Calculated properties

[SevenNet-0 (machine-learned potential)] orthorhombic Rh2Re [#63], ε_biax = -1% in the (010) plane (remark: without LO-TO splitting): highest-frequency Γ mode without LO–TO splitting = 188 cm^-1
[DD-r2SCANH] tetragonal zirconium diselenide [#122]: computed minimum vertical band gap = 3.132 eV [lab value: ZrSe2 (P-3m1): smallest direct gap 1.61 eV]
[r2SCAN meta-GGA] tetragonal SnScMg2 [#123] (remark: without LO-TO splitting): highest-frequency Γ mode without LO–TO splitting = 274 cm^-1
[PET-OMat-S (machine-learned potential)] trigonal Mn2HgCdTe4 [#156], at the lattice parameters of CdHgZn2Te4: lowest ω_opt(Γ) (< 0 if imaginary) = 19.56 cm^-1
[r2SCAN meta-GGA] monoclinic Ag2Sc2Ba2SeS5 [#8] (remark: doubtful): mean high-frequency relative permittivity = 6.895, static refractive index n(0) averaged over directions = 2.626
[r2SCAN meta-GGA] orthorhombic RuNiBaGe2 [#22]: V/N = 20.8 A^3/atom
[PET-OMAD-S (machine-learned potential)] monoclinic Mg2Si2PSb3 [#5]: V/N = 27.1 A^3/atom
[optB88-vdW] Sn2Ge3SeTe4 [R3m]: hole effective mass mh* harmonically averaged over directions = 0.386 mₑ
[r2SCAN meta-GGA] orthorhombic Mg3SrBaO5 [#44]: V/N = 13.6 A^3/atom
[DFT (PBEsol)] monoclinic Au6Cs2Se3S [#8]: computed band gap = 1.49 eV
[optB86b-vdW] monoclinic MoTiHf2N4 [#10]: density of states within about 0.2 eV of the Fermi energy = 0.317 states/eV per atom
[N12] monoclinic Cd4Mg2TeSSe4 [#12] (remark: without LO-TO splitting): highest-frequency Γ mode without LO–TO splitting = 232 cm^-1